Simulation summary

| crystal | space group | system | theory | remark | ε(0) | lab value |
|---|---|---|---|---|---|---|
| marcasite iron disulphide | - | (001)-plane biaxial strain: +3%, cell clamped out of plane | PBE | doubtful | 29.5 | unstrained FeS2 (Pa-3): static permittivity = 24.11 |
| strontium nitride fluoride | R-3m, #166 | - | PBE | - | 25.5 | - |
| Ga2PAs | P3m1, #156 | - | PBE | doubtful | 14.3 | - |
| YGaAlN3 | P3m1, #156 | - | r2SCAN | - | 71.3 | - |
| silver(I) sulfide | P21/m, #11 | - | PBEsol | doubtful | 14.0 | Ag2S (P21/c): static permittivity = 10 (300 K) |
| LaCuOSe | P4/nmm | +1% uniaxial strain along [100] | PBEsol | - | 20.7 | - |
| α-PbO2-type germanium oxide | - | - | PBE | - | 15.2 | GeO2 (P42/mnm): static permittivity = 14.5 (single crystal, in the basal plane, infrared reflectance) |
| MgZn2SSe2 | P3m1, #156 | using the CdZn2SSe2 cell parameters | PBEsol | - | 9.3 | - |
| cubic zinc-blende aluminum nitride | - | using the GaN cell parameters | PBEsol | - | 9.2 | AlN (F-43m): static permittivity = 8.07 (film, from the ellipsometric dielectric function) |
| titania | P6222, #180 | - | PBE | - | 8.6 | TiO2 (rutile, P42/mnm): static permittivity = 173 (single crystal, along the principal crystal axis) |
| C2Si | P3m1 | -3.6% biaxial strain in the (0001) plane | PBE | - | 9.0 | - |
| IrSbSe | Pca21, #29 | using the IrSbS cell parameters | PBEsol | doubtful | 22.1 | - |